DFT results

compound  space group  system  theory  remark  theoretical bandgap energy [eV]  experiment
monoclinic Ba3In2As4  C2/m, No. 12  (110) surface, 12.5 Å film  HSE06 hybrid DFT  -  1.22  -
hexagonal YPtNi  P-62m, No. 189  (10-10) surface, 11.7 Å film  HSE06 hybrid DFT  -  0.00  -
SrAgTeF  P4/nmm  -  HISS  -  2.58  -
Cu2ZnGeS4  Fmm2  -  HLE16  -  1.35  Cu2ZnGeS4 (wurtz-stannite, Pmn21): band gap = 2.14 eV (indirect, E parallel to b, extrapolated to 0 K, polarised optical absorption)
tetragonal CdSiP2  I-42d, No. 122  -  HSE06 hybrid DFT  -  2.03  band gap = 2.3 eV (chalcopyrite)
TaNbWSi6  Fmm2  (100) surface, 4.6 Å film  HSE03  -  0.00  -
Y2Se2Te  Immm  -  HSE12  -  2.48  -
monoclinic ordered PbS0.75Se0.25  P21/m, No. 11  (100) surface, 7.9 Å film  N12-SX  -  1.93  -
monoclinic Sc3Co2Si4  C2/m, No. 12  (010) surface, 5.8 Å film  DFT (PBEsol)  -  0.00  -
orthorhombic MnB4  Pnnm, No. 58  (010) surface, 13.3 Å film  DFT (PBEsol)  -  0.00  -
PdPS  P213  (001) surface, 11.6 Å film  r2SCAN meta-GGA  doubtful: the gap is so narrow that the bands may be crossed or inverted  0.08  bulk PdPS (Pbcn): band gap = 1.45 eV
CdCl2-type MgCl2  -  two-dimensional structure, 4 layers  HLE16  -  7.43  bulk MgCl2 (R-3m): band gap = 9.2 eV
Cs2OsO2Cl4  I4/mmm  (100) surface, 3.6 Å film  HSE06 hybrid DFT  -  3.52  -
Sc2Pt2Ga3Al  Cm  (010) surface, 10.5 Å film  v2-sregTM  -  0.00  -
hexagonal MoRu2  P63/mmc, No. 194  (0001) surface, 19.6 Å film  HSE06 hybrid DFT  -  0.00  -
tetragonal Sc5Ni4Zn  P4/mmm, No. 123  (110) surface, 4.5 Å film  r2SCAN meta-GGA  -  0.00  -
cubic TiMnRuSn  F-43m, No. 216  (110) surface, 4.3 Å film  r2SCAN meta-GGA  doubtful  0.00  -
orthorhombic Ti3Ir  Immm, No. 71  (010) surface, 4.4 Å film  HSE03  -  0.00  bulk Ti3Ir (Pm-3n): band gap = 0 eV (a metal, no gap)
Ag5Sn  C2/m  (100) surface, 9.5 Å film  HSE06 hybrid DFT  -  0.00  -
orthorhombic GaAlBAs3  Imm2, No. 44  (100) surface, 5.6 Å film  HISS  doubtful: the run may have ended in a false, metastable or unconverged electronic or spin state  0.00  -
tetragonal Y2ScZn  P4mm, No. 99  -  WC  -  0.00  -
monoclinic Sn2GeTeSe3  Cm, No. 8  -  HSE06 hybrid DFT  -  0.00  -
orthorhombic Hf5W  Cmmm, No. 65  -  HSE06 hybrid DFT  -  0.00  -
tetragonal Hf5In  P4/mmm, No. 123  (110) surface, 8.8 Å film  r2SCAN meta-GGA  -  0.00  -